Simulation summary

Pd [Fm-3m], (110) surface, 11.1 Å film
functional: PBE
mean nearest-neighbour distance: 2.732 angstrom
distance between the top and bottom atomic planes of the slab: 9.590 angstrom
shortest interatomic distance: 2.711 angstrom

Nb2CN [P4/mmm]
functional: r2SCAN
volume per atom: 11.0 Å3/atom

ordered In0.5Al0.5N [R3m, no. 160], (11-20) facet, 5.0 Å film
functional: PBEsol
ionization potential (IP): 4.97 eV

C3HfTa2 [Immm, no. 71], (010) facet, 4.5 Å film
functional: r2SCAN
mean nearest-neighbour distance: 2.165 angstrom
distance between the top and bottom atomic planes of the slab: 2.326 angstrom
shortest interatomic distance: 2.124 angstrom

wurtzite GaP [P6_3mc, no. 186], (10-10) facet, 13.3 Å film
functional: PBE+D3(BJ)
calculated minimum direct band gap: 1.595 eV
experiment: GaP (wurtzite, P63mc): band gap 2.13 eV (nanostructure, 4 K)

ordered Hf0.5Ti0.5MoO4 [P2, no. 3]
functional: PBE
remark: doubtful
max. atomic spin moment ms: 1.636 μ_B

ordered W0.375Mo0.625N [P-6m2, no. 187], S-on-N substitution (site 4 of 4), 4.17% S
functional: PBEsol
density of states within about 0.4 eV of the Fermi energy: 0.419 states/eV per atom

AsCl3I3Sb, isolated sheet
functional: MS2
remark: doubtful
electron affinity (EA): 3.85 eV